Simulation summary

## intermetallic NbMnFeGa [P-43m], on the lattice of VMnFeGa
HISS results
remark: doubtful: the cells may be in different spin or electronic states, so their differences needn't come from the stated change
largest spin moment on one atom: 3.695 μB

## Mo4ReS9Te [Cm]
HSE06+D3(BJ) results
remark: doubtful: the cells may be in different spin or electronic states, so their differences needn't come from the stated change
largest spin moment on one atom: 0.766 μB

## OsCl4 (osmium chloride) [Cmmm]
r2SCAN+rVV10 results
largest spin moment on one atom: 1.421 μB

## BaLa2MnS5 (barium lanthanum manganese sulfide) [I4/mcm], spins ferromagnetic
SOGGA results
largest spin moment on one atom: 3.999 μB
expt.: BaLa2MnS5 (I4/mcm): ordered moment 4.21 μB (for Mn, 7 K, powder neutron diffraction)

## MgMn2SnO6 [R3]
MVS results
largest spin moment on one atom: 4.244 μB

## TiMoTaO6 (titanium molybdenum tantalum oxide) [P-31c], +3% uniaxial strain along [11-20], other dimensions held
DFT-r2SCAN results
largest spin moment on one atom: 2.448 μB
energy relative to the unstrained cell: 11.49 meV/atom
uniaxial stress, positive in tension: 11.18 GPa

## CuMnO2 (copper manganese oxide) [P-1], -1% uniaxial strain along [100]
PBEsol+U results
largest spin moment on one atom: 3.795 μB
expt.: unstrained CuMnO2 (triclinic low-temperature crednerite (C-1 setting), P-1): ordered moment 3.03 μB (for Mn, 4 K, neutron powder diffraction)

## HgMn2Zn2STe4 [P1]
DFT-PBEsol results
largest spin moment on one atom: 4.221 μB